First-principles data

## Ge2SSe (Pmc21)
optB88-vdW results
atomic volume: 24.0 Å3/atom

## rock-salt potassium hydride, (110) facet, 15.9 Å thin film
LAK results
remark: doubtful: it includes the strain energy of another functional's geometry
surface energy per unit area: 0.38 J m-2

## CaCl2-type titanium dioxide, ε_biaxial = -1.5%, strain plane (100)
DFT-PBE results
lattice parameter along the a axis: 4.574 Å
b-axis length: 4.729 Å
unit-cell edge length c: 2.919 Å

## BrCl2ISr2 (#160)
DFT-PBE results
lattice parameter along the a axis: 4.827 Å
unit-cell edge length c: 31.80 Å
ρ_calc: 3.517 g/cm^3
mean nearest-neighbor separation: 3.055 Å
minimum nearest-neighbour distance: 2.938 Å

## rutile VO2 (P42/mnm), (100) surface, 9.1 Å film
DFT-PBEsol results
mean density of states in a window of roughly ±0.2 eV centred on E_F: 0.418 states/eV per atom
spin polarization around the Fermi energy: 86.84 %

## gamma-indium monoselenide, 2D slab, 2-layer-thick film
PBE+D3(BJ) results
theoretical band gap: 1.03 eV
experiment: InSe (R3m): band gap = 1.62 eV (nanostructure, 4 layers, 300 K, Photoluminescence)

## ThCr2Si2-type Ir2Si2Y
DFT (LDA) results
E_f: -1.14 eV atom⁻¹

## KH3F4 (R-3c), neutral F vacancy (next to 3 H), 32-atom cell
DFT-PBE results
total spin moment per cell: 1.001 Bohr magnetons
maximum atom-resolved spin moment: 0.065 Bohr magnetons

## RbInTe2, (101) film, about 8 Å thick, with K for the outermost Rb
DFT-PBEsol results
mean nearest-neighbor separation: 2.936 Å
thickness between the outermost atoms: 6.644 Å
nearest-neighbour separation between a substitutional atom and the host film: 3.542 Å

## CoSi (Pnma)
DFT (LDA) results
theoretical band gap: 0.00 eV

## SrAs2O6 (P-31m), (11-20) surface, 9.8 Å film
DFT-PBE results
theoretical band gap: 2.55 eV

## CHfK4S6 (#44), (010) facet, 5.7 Å thin film
rSCAN results
conduction band minimum below the vacuum level: 2.05 eV